Computed values

r2SCAN0 predicts that MgO (Fm-3m) has a Debye temperature of 982 K. As measured, it has a Debye temperature of 950 K (calorimetric, from low-temperature heat capacity).
PBE0 predicts that rock-salt SrS (on the r2SCAN+rVV10 structure) has a calculated least direct gap of 4.67 eV. When it is measured, the smallest direct gap is 4.83 eV (NaCl structure, 2 K, at X).
r²SCAN gives gamma-Sn3N4 a bulk modulus of 187 GPa. In experiments on Sn3N4 (Fd-3m), the bulk modulus is 158 GPa (powder, high-pressure X-ray diffraction in argon).
HSE06+D3 gives MnEuO3 (Pnma, orthorhombic) a bulk modulus of 171 GPa. In experiments on MnEuO3 (Pnma), the bulk modulus is 185 GPa (orthorhombic distorted perovskite, powder, 298 K, Birch-Murnaghan fit, synchrotron high-pressure XRD).
LDA gives NbInO4 (P2/c, monoclinic) a lattice constant a of 4.808 Å, a lattice constant b of 5.739 Å, a lattice constant c of 5.102 Å and a cell angle β of 90.91 degrees. Measurements on it find a = 4.836, b = 5.771, c = 5.144 Å (powder X-ray diffraction, on the paper's own axes).
r2SCAN0 gives stannite-type ZnCu2GeSe4 a formation energy of -0.6 eV per atom.
r2SCANh gives antifluorite K2O a formation energy of -1.1 eV per atom. In experiments on K2O (Fm-3m), the formation enthalpy is -86.4 kcal/mol (anti-fluorite, 298 K).
r2SCAN0 predicts that Ga5Ba4LiSe12 (P-421c, tetragonal) (on the r2SCAN+rVV10 structure) has a calculated least direct gap of 3.92 eV.
r2SCAN+rVV10 gives SnNiZr half-Heusler an isotropic shear modulus of 83.0 GPa, an isotropic Young's modulus of 207 GPa, an isotropic Poisson's ratio of 0.246, an elastic constant C11 of 264 GPa, an elastic constant C12 of 71.3 GPa and an elastic constant C13 of 71.3 GPa. In the lab, SnNiZr (F-43m) shows a shear modulus of 75.1 GPa (half-Heusler, isotropic polycrystal, printed as c44, RUS), a Young's modulus of 187.7 GPa (half-Heusler, polycrystal, hot-pressed, RUS) and a Poisson's ratio of 0.249 (half-Heusler, polycrystal, RUS).
r²SCAN gives alpha-IrV (Cmmm, orthorhombic) a spin moment of V of 0.30 μB.
B3LYP gives mixed-valence perovskite AuCsBr3 (on the r2SCAN+rVV10 structure) a calculated band gap of 1.1 eV. Measurements on it find a band gap of 1.6 eV (optical measurement).
r2SCAN0 predicts that tetragonal BiOBr (P4/nmm) has a highest phonon at Γ with LO-TO splitting of 555 cm⁻¹.